Simulation summary

## Au₄PtBa [Cmmm], at 1 GPa
SCAN+rVV10 results
mean atomic volume: 20.5 Å3/atom

## CrBa₂SbO₆ [Fm3̄m], under biaxial strain of -0.75% in the (111) plane
PBEsol results
mean atomic volume: 12.8 Å3/atom

## ordered Cd₀.₂₅Hg₀.₅Zn₀.₂₅S [Cm], -1% [100] uniaxial strain
PET-OMat-S (machine-learned potential) results
mean atomic volume: 24.8 Å3/atom

## MgNaAsO₄ [I4̄], at 20 GPa
optB88-vdW results
mean atomic volume: 11.0 Å3/atom

## ordered La₂Te₁.₅Se₀.₅S [Pm]
rVV10 results
mean atomic volume: 35.0 Å3/atom

## MgCd₅SSe₅ [R3]
HSE06 results
mean atomic volume: 27.9 Å3/atom

## Al₄CuW [P4/mmm]
LDA results
mean atomic volume: 16.5 Å3/atom

## chalcopyrite silver aluminum disulfide [I4̄2d], under biaxial strain of +2.4% in the (110) plane
PBEsol results
mean atomic volume: 21.2 Å3/atom
measured: unstrained AgAlS2 (I-42d): volume = 20.80 Å³/atom (diffraction)

## SnSc₂Te₄ [Cmmm]
r2SCAN-L results
mean atomic volume: 29.8 Å3/atom

## orthorhombic silicon(IV) sulfide
optPBE-vdW results
mean atomic volume: 25.5 Å3/atom
measured: volume = 24.96 Å³/atom (diffraction)

## WNbSSe₃ [P3m1], at 8 GPa
rVV10 results
mean atomic volume: 19.1 Å3/atom

## InV₂Nb [P4/mmm]
LDA results
mean atomic volume: 15.8 Å3/atom

## RhTa [P4/nmm]
MS-PBEl results
mean atomic volume: 15.9 Å3/atom

## CaZn2Ga2 [Fmmm]
PET-OMAD-S (machine-learned potential) results
mean atomic volume: 18.4 Å3/atom

## Zn4GaSi [Pmmm]
PBEsol results
mean atomic volume: 14.9 Å3/atom

## SiAsS [P1̄], -1.2% [100] uniaxial strain
HSE06+D3 results
mean atomic volume: 23.7 Å3/atom